compound & symmetry & case & functional & cell volume per atom [Å^3/atom] & observed \\
\hline
BiLiMgPt & F4̄3m, no. 216 & - & DFT (PBEsol) & 18 & - \\
Au₂CuNiSn₂ & Immm, no. 71 & at 8 GPa & vdW-DF & 18 & - \\
Cu₂GeO₄ & C2/c, no. 15 & -1.2% uniaxial strain along [100] & MACE-MPA-0+D3(BJ) (machine-learned potential) & 11 & - \\
MgAs2O6 & P-31m & -2.4% uniaxial strain along [11-20] & AM05 & 10 & - \\
AgIn₃P₂Se₂ & P4̄m2, no. 115 & - & r2SCAN meta-GGA & 27 & - \\
Ir2PtNi & Pmmm & - & SG4 & 13 & - \\
Ag₂Br₆PbSn & Cm, no. 8 & +2% biaxial strain in the (001) plane & r2SCAN meta-GGA & 38 & - \\
O3-NaCoO2 & R-3m & +1% biaxial strain in the (0001) plane & DFT (PBEsol) & 9 & - \\
MgPd₂Zr & Fm3̄m, no. 225 & - & HSE06 hybrid DFT & 17 & - \\
Pt₂Ru₄TaW & I4/mmm, no. 139 & - & optPBE-vdW & 15 & - \\
AgInO₄Sn & I4̄, no. 82 & - & HSE06 hybrid DFT & 19 & - \\
LiSe2 & P21/c & - & DFT (PBEsol) & 23 & - \\
AuLaPt₂ & P4/mmm, no. 123 & - & vdW-DF3-opt1 & 19 & - \\
ordered Ga₁.₅Al₀.₅O₃ & R3̄, no. 148 & - & r²SCAN+D3(BJ)-ATM & 10 & - \\
AlPSi & P3m1, no. 156 & - & PET-MAD-S 1.6 (machine-learned potential) & 21 & - \\
LiSe₂Y & P3̄m1, no. 164 & - & PET-OMAD-S+D3(BJ) (machine-learned potential) & 21 & - \\
AgLa3Y2 & P4/mmm & - & SevenNet-0 (machine-learned potential) & 33 & - \\
Cu₄Ni & I4/m, no. 87 & - & DFT (PBEsol) & 11 & - \\
BeCdHgS₃ & Cm, no. 8 & - & r2SCAN meta-GGA & 21 & - \\
L12 CrPt₃ & Pm3̄m, no. 221 & -0.75% biaxial strain in the (001) plane & PET-OMat-S (machine-learned potential) & 15 & unstrained CrPt3 (Pm-3m): volume 14.52 Å³/atom (diffraction) \\
LiBaAs & P4/nmm & - & SevenNet-l3i5 (machine-learned potential) & 27 & - \\
CdMgP₄Si₂ & I4̄, no. 82 & -1.2% biaxial strain in the (001) plane & DFT-LDA & 20 & - \\
HgTe₃Zn₂ & I2₁2₁2₁, no. 24 & - & MACE-MPA-0 (machine-learned potential) & 28 & - \\
AgSe₂Y & P3m1, no. 156 & - & PET-OMAD-S (machine-learned potential) & 25 & - \\
ScHfZn4 & P4/mmm & - & DFT (PBEsol) & 16 & - \\
CdZn4Al2 & C2/m & - & PET-OMAD-S (machine-learned potential) & 16 & - \\
Heusler ScPd2Sn & Fm-3m & - & rev-vdW-DF2 & 18 & volume 17.19 Å³/atom (diffraction) \\
Mn6N & P-31m & +1.6% biaxial strain in the (0001) plane & DFT-LDA & 10 & - \\
ordered BaS₀.₅Te₀.₅ & R3m, no. 160 & - & MS2 & 38 & - \\
ordered Sc₀.₅Al₀.₅N & R3̄m, no. 166 & -1.6% uniaxial strain along [11-20] & SCAN+rVV10 & 10 & - \\
As₃Ga₂In₂Sb & Amm2, no. 38 & - & DFT (PBEsol) & 27 & - \\
BaBeO₄Sn & Cm, no. 8 & - & SevenNet-0+D3(BJ) (machine-learned potential) & 16 & - \\